Simulation summary

AlB3P4 (space group P-43m) | DFT (PBE) | computed band gap 0.9 eV
layered RhLiO2 (space group R-3m) | GW (G0W0@PBE) | computed band gap 2.6 eV
cubic K3Sb (space group Fm-3m) | GW (G0W0@PBE) | computed band gap 1.4 eV; vs experimental value: band gap = 1.4 eV (cubic, p-type)
Rh2LaB2C (space group I4/mmm), fixed LaNi2B2C cell | TPSS | computed band gap 0.0 eV
Zr4CN3 (space group Pm-3m) | DFT (PBEsol) | computed band gap 0.0 eV
3C-SiC, [001] axis strained uniaxially by -3% | hybrid DFT (HSE06) | computed band gap 1.9 eV; vs experimental value: unstrained SiC (3C, F-43m): band gap = 2.36 eV (approximate)
Mg2SiO4 (space group Fd-3m), [001] axis strained uniaxially by +1.6% | HSE06@PBE | computed band gap 6.8 eV; vs experimental value: unstrained Mg2SiO4 (Pnma): optical gap = 8.4 eV (optical absorption and reflectivity)
ZnGeN2 (space group R-3m) | mBJ | computed band gap 2.3 eV; vs experimental value: ZnGeN2 (orthorhombic, Pna21): band gap = 3.3 eV
bcc Mo, at a pressure of 2.5 GPa | DFT-LDA | computed band gap 0.0 eV; vs experimental value: Mo (Im-3m) at ambient pressure: band gap = 0 eV (a metal, no gap)
alpha-quartz SiO2 (space group P3121) | PBE0@PBE | computed band gap 8.4 eV; vs experimental value: optical gap = 9.65 eV (low-loss EELS onset)
Y4Sb3P (space group Pm-3m) | hybrid DFT (HSE06) | computed band gap 0.0 eV
Al3P2Sb (space group I-4m2), ε_biax = +1.6% in the (001) plane | GLLB-SC | computed band gap 1.9 eV
B3 ZnO, +2% equibiaxial strain in (001), other strain components zero | GW (G0W0@PBE) | computed band gap 1.6 eV; vs experimental value: unstrained ZnO (zinc blende, F-43m): band gap = 3.27 eV
pyrite-type RuS2 (space group Pa-3) | GW (G0W0@PBE) | computed band gap 0.5 eV; vs experimental value: band gap = 1.3 eV
villiaumite (NaF) | PBE+D3(BJ) | computed band gap 6.4 eV; vs experimental value: band gap = 11.5 eV
nickeline (NiAs), [0001] axis strained uniaxially by +1.5% | WC | computed band gap 0.0 eV; vs experimental value: unstrained NiAs (niccolite, P63/mmc): band gap = 0 eV (metallic, no gap)
antifluorite Na2S (space group Fm-3m), +2% equibiaxial strain in (001), other strain components zero | GW (G0W0@PBE) | computed band gap 4.0 eV
zinc-blende AlAs (space group F-43m) | HSE06@PBE | computed band gap 2.1 eV; vs experimental value: band gap = 2.16 eV (cubic, indirect)
zinc-blende ZnS (space group F-43m), ε_biax = +3% in the (001) plane | optB88-vdW | computed band gap 1.7 eV; vs experimental value: unstrained ZnS (β, F-43m): band gap = 3.54 eV (300 K)
LiInO2 (space group I41/amd), +2% biaxial strain in the (001) plane | HSE06@PBE | computed band gap 3.4 eV; vs experimental value: LiInO2 (I41/amd): optical gap = 4.0 eV (from a Tauc plot, at an unstated temperature, by diffuse reflectance, on a powder)
VTiCN (space group P3m1) | HSE03 | computed band gap 0.0 eV
Nb2RuCu (space group I4/mmm) | WC | computed band gap 0.0 eV
Co2RhMo (space group P4/mmm) | DFT (PBE) | computed band gap 0.0 eV
GaInN2 (space group R3m) | HSE06@PBE | computed band gap 1.2 eV; vs experimental value: In0.5Ga0.5N (alloy, wurtzite, P63mc): band gap = 1.75 eV (film, 295 K, optical absorption)
GaAl2ScN4 (space group R-3m) | DFT-LDA | computed band gap 1.1 eV
MgHgS2 (space group P-4m2), -2% uniaxial strain along [001] | PBE0 | computed band gap 2.9 eV
NaCl-type BaSe, ε_biax = -2% in the (001) plane | HSE06@PBE | computed band gap 2.6 eV; vs experimental value: unstrained BaSe (Fm-3m): band gap = 3.6 eV
CuAu-ordered Ga2AsP | GW (G0W0@PBEsol) | computed band gap 1.5 eV; vs experimental value: Ga2AsP (alloy, F-43m): band gap = 2.0 eV (300 K)
ceria (CeO2), ε_biax = -0.75% in the (001) plane | HSEsol | computed band gap 3.5 eV; vs experimental value: unstrained CeO2 (Fm-3m): band gap = 3.2 eV (bulk)
cubic Li3Sb, [110] axis strained uniaxially by -1.6% | GW (G0W0@PBEsol) | computed band gap 1.2 eV; vs experimental value: unstrained Li3Sb (β, Fm-3m): band gap = 1.25 eV
AlBNP (space group P3m1) | GW (G0W0@PBE) | computed band gap 2.1 eV
ZnCd2Se3 (space group I-4m2) | PBE0@PBE | computed band gap 2.3 eV; vs experimental value: ZnCd2Se3 (alloy, P63mc): band gap = 1.99 eV (295 K, photoluminescence)